Crystal	Space group	System	experiment	Method	Remark	Result
AlTaPt2	#25	-	-	r2SCAN meta-GGA	-	density ρ 15.91 g cm⁻³; nearest-neighbor distance averaged over all atoms 2.682 angstrom; unit cell dimension a 2.763 angstrom; unit-cell edge length b 4.595 angstrom; lattice constant c 4.917 angstrom; mean distance between the aluminum site and the 12 closest atoms 2.813 angstrom
RbHS	#11	+0.75% biaxial strain in the (010) plane	-	DFT (PBEsol)	-	lowest ω_opt(Γ) (< 0 if imaginary) 30.24 cm⁻¹; mean clamped-ion dielectric constant 2.901; mean long-wavelength refractive index 1.703
Ta2Pb	#139	-	-	SOGGA	-	lowest ω_opt(Γ) (< 0 if imaginary) 123.1 cm⁻¹
GeSi5C2	#38	-	-	HSE06 hybrid DFT	-	lowest ω_opt(Γ) (< 0 if imaginary) 89.76 cm⁻¹
CN	#58	+1% uniaxial strain along [010], other dimensions held	unstrained CN (Pbca): highest zone-centre phonon 2340 cm⁻¹ (20 K, Raman spectroscopy)	optB88-vdW	without LO-TO splitting	highest optical phonon frequency at Γ 1297 cm⁻¹
PtAgZn2	#225	-	-	HSE06 hybrid DFT	without LO-TO splitting	highest optical phonon frequency at Γ 167 cm⁻¹
Mo2Si3C5	#160	-0.5% uniaxial strain along [0001]	-	SevenNet-l3i5 (machine-learned potential)	-	strain energy E_s 0.310 meV/atom; uniaxial stress (+ tensile, − compressive) -1.744 GPa
B1 ZnO	-	+0.75% biaxial strain in the (110) plane	unstrained ZnO (P63mc): volume 11.90 Å³/atom (293 K, diffraction)	r2SCAN meta-GGA	-	atomic volume 9.9 Å³/atom
Nb2Ru2CN	#6	-	-	HSE06 hybrid DFT	-	atomic volume 12.3 Å³/atom
NaHgSbTe4	#82	-	-	r2SCAN meta-GGA	-	ΔH_f -0.23 eV atom⁻¹
Ti2TaS5Se	P3m1	-	-	r2SCAN+rVV10	-	mean density of states in a window of roughly ±0.2 eV centred on E_F 0.319 states/eV per atom
RbY2TlS4	#187	-	-	r2SCAN meta-GGA	-	CBM effective mass 0.85 m0
InGa3P2As2	#156	at 4 GPa	-	r2SCAN meta-GGA	-	lowest ω_opt(Γ) (< 0 if imaginary) 45.73 cm⁻¹
PbCdSn2Te4	#10	-	-	BEEF-vdW	-	atomic volume 33.6 Å³/atom
In2B2N2SbAs	#8	-	-	DFT (PBEsol)	-	atomic volume 15.9 Å³/atom
BaMgCu2	#166	-	-	HSE06 hybrid DFT	-	elastic-constant Debye temperature T_D 198.3 K
K2SrOsO6	#225	-	-	WC	-	calculated minimum direct energy gap 0.923 eV
VW2CN2	#5	at 10 GPa	-	PBEsol+DMFT	-	maximum PM-phase persistent d-shell moment 0.141 Bohr magnetons; maximum equal-time d-shell moment 1.696 Bohr magnetons; quasiparticle mass enhancement 1/Z 1.122
ScSe	#194	-	-	r2SCAN+rVV10	-	mean density of states in a window of roughly ±0.2 eV centred on E_F 0.592 states/eV per atom; avg. Fermi velocity v_F 4.050 10⁵ m/s
W3Si4	I4/mmm	+1.12% shear strain between [110] and [001]	-	rSCAN	-	calculated energy gap 0.00 eV
wurtzite ZnTe	-	-	a = 4.31, c = 7.09 Å (wurtzite, 298 K); ZnTe (zincblende, F-43m): density 5.636 g/cm³	r2SCAN meta-GGA	-	unit cell dimension a 4.312 angstrom; lattice constant c 7.101 angstrom; density ρ 5.605 g cm⁻³; nearest-neighbor distance averaged over all atoms 2.647 angstrom; shortest Te nearest-neighbour distance 2.647 angstrom; first-shell Te bond distance (max.) 2.652 angstrom
MgLaNO	P4/mmm	-	-	DFT (PBEsol)	-	G_Hill 71.18 GPa; Young's modulus (Voigt–Reuss–Hill average) 179.7 GPa; C11 187.0 GPa; C12 70.57 GPa; C13 88.48 GPa; C33 300.3 GPa
LaTaO4	#141	-	-	HSE06 hybrid DFT	-	calculated minimum direct energy gap 6.176 eV
Ca2Co4B4ON	#65	+2.4% uniaxial strain along [100]	-	DFT (PBEsol)	-	mean density of states in a window of roughly ±0.4 eV centred on E_F 0.543 states/eV per atom; strain energy E_s 5.451 meV/atom; uniaxial stress (+ tensile, − compressive) 6.931 GPa